Within DFT-LDA, tetragonal barium carbide [I4/mmm] is found to have a heat of formation of 0.20 eV/atom. Experiment gives it a formation enthalpy of -74.9 kJ/mol (298.15 K). Within r²SCAN0, γ-indium monoselenide [R3m] is found to have a heat of formation of -0.76 eV/atom. Experimentally, it has a formation enthalpy of -118 kJ/mol (at 298 K). Within r2SCAN meta-GGA, D022 vanadium trialuminide [I4/mmm] is found to have a heat of formation of -0.34 eV/atom. As measured, it has a formation enthalpy of -111 kJ/mol (at 298 K, by calorimetry). IrS2 [Pnma] was studied in r2SCAN meta-GGA, where its heat of formation equals -0.52 eV/atom. Experiment gives IrS2 (Pnma) a formation enthalpy of -144.8 kJ/mol, or -0.5003 eV/atom (298 K). Within PBE+D3, NaClO3 [P213] is found to have a heat of formation of -0.75 eV/atom. In experiments on it, the formation enthalpy is -365.8 kJ/mol (298 K). Within SCAN, zinc-blende aluminum nitride is found to have a heat of formation of -1.64 eV/atom. As measured, AlN (hexagonal, P63mc) has a formation enthalpy of -318 kJ/mol (298 K). Within B3LYP, nickel phosphorus trisulfide (NiPS3) [C2/m] (remark: it relaxed far from the starting structure) is found to have a heat of formation of -0.47 eV/atom. Within r²SCAN+rVV10, witherite (barium carbonate) [Pnma] is found to have a heat of formation of -2.50 eV/atom. Experiment gives it a formation enthalpy of -1216.3 kJ/mol (witherite, 298 K). Within vdW-DF3-opt2, ThBa3Se7 [Imm2] is found to have a heat of formation of -1.69 eV/atom. Within BEEF-vdW, Cr2AlC MAX phase [P63/mmc] is found to have a heat of formation of -0.15 eV/atom. indium(I) iodide (InI) [Cmcm] was studied in PBE+D3, where its heat of formation equals -0.47 eV/atom. As measured, InI (Cmcm) has a formation enthalpy of -27.8 kcal/mol (298 K). Within vdW-DF2, Cr2N [P-31m] is found to have a heat of formation of -0.30 eV/atom. As measured, Cr2N (P-31m) has a formation enthalpy of -30 kcal/mol (298.15 K). Pt2Nd [Fd-3m] was studied in PET-OMat (a learned potential that was trained on PBE), at its own relaxed structure and not DFT's, where its heat of formation equals -1.05 eV/atom. Measurements on it find a formation enthalpy of -293.8 kJ/mol (powder, direct synthesis calorimetry). CrB-type nickel monoboride (on the r2SCAN structure) was studied in RPA, where its heat of formation equals -0.16 eV/atom. In experiments on it, the formation enthalpy is -46.4 kJ/mol, or -0.24 eV/atom (orthorhombic, 298 K). CaPtO3 [Cmcm] was studied in revPBE+D3, where its heat of formation equals -1.56 eV/atom. Within RPBE, H-phase AlTi2C is found to have a heat of formation of -0.69 eV/atom.